Computed values

| crystal | space group | method | remark | total magnetic moment per atom [Bohr magnetons per atom] | measured |
|---|---|---|---|---|---|
| ZnSi3As2 | P-3m1, #164 | r²SCAN+rVV10 | - | 0.0 | - |
| Y3SiSe2 | I4/mmm, #139 | GGA-PBEsol | - | 0.0 | - |
| InAsS3 | Pnma, #62 | r²SCAN+rVV10 | - | 0.0 | - |
| Rb7Th2Se8 | P-1 | r²SCAN+rVV10 | - | 0.0 | - |
| Ge3SiO8 | P32 | r²SCAN | - | 0.0 | - |
| B22P3S4 | P-3m1, #164 | r²SCAN | - | 0.0 | - |
| In2Se3 | R3m, #160 | r²SCAN | - | 0.0 | - |
| Y5SiTe5 | C2/m, #12 | r²SCAN+rVV10 | - | 0.0 | - |
| Rh3Zn2Si | P-3m1, #164 | r²SCAN | - | 0.0 | - |
| La2Nd2O5 | C2/m, #12 | r²SCAN | 4f moments left out | 0.0 | - |
| RbFeSiO4 | P21, #4 | r²SCAN+U+rVV10 | - | 0.0 | - |
| SiS2 | Fdd2, #43 | r²SCAN+rVV10 | - | 0.0 | - |
| NaBiSnB12C7N12H16 | P1, #1 | r²SCAN+rVV10 | - | 0.0 | - |
| HfTa3C4 | Pm-3m, #221 | r²SCAN | - | 0.0 | - |
| Cu2ZnO3 | I-4m2 | r²SCAN+U | - | 0.0 | - |
| perovskite YTiO3 | - | r²SCAN+U | - | 0.2 | saturation moment per atom = 0.166 μB (single crystal) |